Simulation summary

[r²SCAN+rVV10] C2H5CdN3O5S in #2: bulk modulus K = 24 GPa
[r2SCAN] YAg6Ga2 in #123: (ρλ)_max (worst transport axis) = 12.9 ×10⁻¹⁶ Ω m²
[r²SCAN+rVV10] Au2SnTe3 in #44: Re(ε) at 633 nm = 7.4, ε″(633 nm) = 8.2
[r2SCAN] La4Al in C2/m: bulk modulus K = 28 GPa
[r2SCAN] Zr2Fe2GeSiC in #8: d ln M/d ln V = 1.10, bulk modulus −V(∂P/∂V) = 160 GPa
[r2SCAN] RhSn in P63/mmc: V/N = 19.0 A^3/atom; vs experiment: RhSn (P213): volume = 16.90 Å³/atom (diffraction)
[r2SCAN] PaPdGeH in #156: electron effective mass = 5.20 m0
[r²SCAN+rVV10] MgCd5Cl12 in C2/m: electron effective mass = 0.41 m0
[r2SCAN] PtGeTe in #29: DOS effective mass m_d* of the conduction band = 0.78 m0, effective density of states at the conduction band edge at room temperature = 1.7e+19 cm^-3, gap to the next-higher conduction band = 0.17 eV, hole eff. mass = 0.23 m0, m_h* (DOS) = 0.70 m0, VB effective density of states at room temperature = 1.5e+19 cm^-3
[r2SCAN] La2Pd4GaGe3 in P-4m2: 400–700 nm absorption cross section per volume of a sphere in water in the small-particle limit = 26 μm²/μm³, 700–1350 nm absorption cross section per volume of a sphere in water in the small-particle limit = 6.4 μm²/μm³
[r²SCAN+rVV10 shifted to the HSE06 gap] Ba8RhAs3Cl4 in #166: long-wavelength limit of the optical refractive index n_∞ = 2.55, clamped-ion dielectric permittivity ε(∞) = 6.48, refractive index at 589 nm = 3.64, long-wavelength Δn = 0.083, Δn(589 nm) = 0.555, optical absorption edge at 1 μm⁻¹ (direct transitions only) = 2.02 eV
[r2SCAN] EuMoO4Cl in #2: site-projected magnetic moment of Eu = 6.00 Bohr magnetons, site-projected magnetic moment of Cl = -0.11 Bohr magnetons